First-principles data

* NaNbO₃ [Amm2, #38], -3% uniaxial strain along [010]: DFT (PBE) computed electronic band gap 1.93 eV; vs measured: unstrained NaNbO3 (Pbcm): band gap 3.4 eV (approximate typical value)
* C₂SiTi [P3m1, #156], +3% biaxial strain in the (0001) plane, other dimensions held: GW (G0W0 from PBEsol) computed electronic band gap 1.75 eV
* ordered Mo₀.₅W₀.₅Te₂ [P-6m2, #187]: DFT-LDA computed electronic band gap 0.72 eV
* 2H-CuScO2 [P63/mmc]: GW (G0W0 from PBEsol) computed electronic band gap 3.51 eV; vs measured: CuScO2 (phase not stated): optical gap 3.3 eV
* ordered Cs₀.₅Na₀.₅PbI₃ [P4/mmm, #123]: rSCAN computed electronic band gap 1.51 eV
* O₆RuSr₂Zr [C2/m, #12], +1.5% uniaxial strain along [100]: DFT (PBE) computed electronic band gap 0.00 eV
* O₈RuTaTi₂ [Pmmm, #47]: DFT (r2SCAN) computed electronic band gap 0.00 eV
* wurtzite InP [P63mc], -2% biaxial strain in the (0001) plane: GW (G0W0 from PBE) computed electronic band gap 1.40 eV; vs measured: InP (P63mc): band gap 1.42 eV (nanostructure, 300 K, photoluminescence)
* rock-salt ClCs [Fm-3m, #225]: HSE06@PBE computed electronic band gap 6.17 eV; vs measured: ClCs (Pm-3m): band gap 8.3 eV
* La₂O₂Se [P-3m1, #164]: PBE+D3(BJ)+U computed electronic band gap 2.47 eV
* BiI₂SbSe₂ [Pmn2₁, #31], -1.5% biaxial strain in the (010) plane: PBE+D3 computed electronic band gap 1.34 eV
* SeTeW, 2D form, +2.4% biaxial strain in its plane: WC computed electronic band gap 1.03 eV
* MoSeTe [P-6m2], -4.5% biaxial strain in the (0001) plane: GW (G0W0 from PBE) computed electronic band gap 0.70 eV
* TaSbO5 [I4mm], at 3 GPa: DFT (PBE) computed electronic band gap 1.47 eV
* Al₃Ba₃Ge₂Si [R32, #155], +4.5% biaxial strain in the (0001) plane, other dimensions held: DFT (PBE) computed electronic band gap 0.00 eV
* Sr2ZrSnO6 [P4/m], +2% biaxial strain in the (001) plane, other dimensions held: DFT (PBEsol) computed electronic band gap 3.06 eV